Computed values

ScHCl2 [P63/mmc]
functional: G0W0@r²SCAN, before the exciton
calculated QP gap E_g (G₀W₀, no e–h interaction): 5.07 eV

CsVBr3 [P63/mmc, No. 194]
functional: hybrid DFT (HSE06)
magnetic moment: 0.00 μ_B/atom

ZnZr(BO3)2 [R-3, No. 148]
functional: an optimally tuned hybrid (PBE-based)
optimally tuned short-range exact-exchange fraction: 30.5 %
⟨r²⟩ − ⟨r⟩² of the Wannier function used for tuning: 0.92 Å²

Ga2I3 [P21/c, No. 14]
functional: r²SCAN+rVV10
cell volume per atom: 36.7 Å³/atom
experiment: volume 37.40 Å³/atom (diffraction)

Ge2SiO6 [P42/mnm, No. 136]
functional: hybrid DFT (HSE06)
calculated band gap E_g: 4.81 eV

BaAl2TiO6 [C2/m, No. 12]
functional: r²SCAN+rVV10
shear modulus μ: 59 GPa
tensile modulus: 152 GPa

K3Ni2PdF9 [P4/mmm]
functional: r²SCAN+U
enthalpy of formation: -2.48 eV/atom

CaO2 [I4/mmm]
functional: r²SCAN+rVV10
cell volume per atom: 11.8 Å³/atom